r²SCAN predicts that copper metavanadate (space group P-1, triclinic) has a volume of 12.3 A^3/atom.
r²SCAN predicts that indium monotelluride (space group Fm-3m, cubic) has a volume of 30.2 A^3/atom. Experiment gives InTe (Fm-3m) a volume of 29.22 Å³/atom (diffraction).
r²SCAN gives AsBa2Br (space group R-3m, rhombohedral) a volume of 39.0 A^3/atom.
r²SCAN predicts that PdIrO4 (space group P2/m) has a volume of 10.7 A^3/atom.
r2SCAN+rVV10 predicts that GeO6TeZn (space group P312, trigonal) has a volume of 10.7 A^3/atom.
r²SCAN gives AgAuO2 (space group P21/c, monoclinic) a volume of 14.4 A^3/atom.
r²SCAN predicts that Hf4C3O (space group Cmmm) has a volume of 12.3 A^3/atom.
r2SCAN+U+rVV10 predicts that Ge2MoO6 (space group C2/c, monoclinic) has a volume of 13.0 A^3/atom.
r2SCAN+U predicts that Mn2VO5 (space group Pnma) has a volume of 12.3 A^3/atom.
r²SCAN predicts that ClNNd2 (space group P63/mmc, hexagonal) has a volume of 20.6 A^3/atom.
r²SCAN gives ZnCl2 (space group I-42d) a volume of 25.8 A^3/atom. When ZnCl2 (P21/c) is measured, the volume is 25.10 Å³/atom (diffraction).
optB86b-vdW gives SiW2 (space group I4/mcm, tetragonal) a volume of 14.5 A^3/atom.
r²SCAN predicts that A15 Mo3Pt has a volume of 15.5 A^3/atom. Measurements on it find a volume of 15.50 Å³/atom (diffraction).
r²SCAN gives Mn4Co5Ga (space group R-3m) a volume of 11.7 A^3/atom.
r²SCAN predicts that alpha-Zn2V2O7 (space group C2/c) has a volume of 13.2 A^3/atom. Experiment gives Zn2V2O7 (C2/m) a volume of 12.71 Å³/atom (diffraction).
r2SCANh gives Al2InN3 (space group Cmc21, orthorhombic) a volume of 11.8 A^3/atom.
r²SCAN gives MnNiSi2 (space group P21) a volume of 11.3 A^3/atom.
r²SCAN gives samarium aluminate perovskite a volume of 10.4 A^3/atom. In the lab, it shows a volume of 10.46 Å³/atom (diffraction).
r²SCAN predicts that CdGaNd (space group P-62m, hexagonal) has a volume of 23.6 A^3/atom.
r2SCAN+U gives As2Fe3Na5O10 (space group P1, triclinic) a volume of 11.0 A^3/atom.
r²SCAN predicts that PrMgPb (space group I4/mmm) has a volume of 28.6 A^3/atom.
r2SCAN+rVV10 predicts that potassium strontium vanadate (space group P212121, orthorhombic) has a volume of 15.1 A^3/atom. When it is measured, the volume is 15.72 Å³/atom (diffraction).
r²SCAN gives NiRh2 (space group Pnma, orthorhombic) a volume of 12.9 A^3/atom.
GGA-PBEsol predicts that Ti2MoGe2 (space group P4/mbm) has a volume of 15.2 A^3/atom.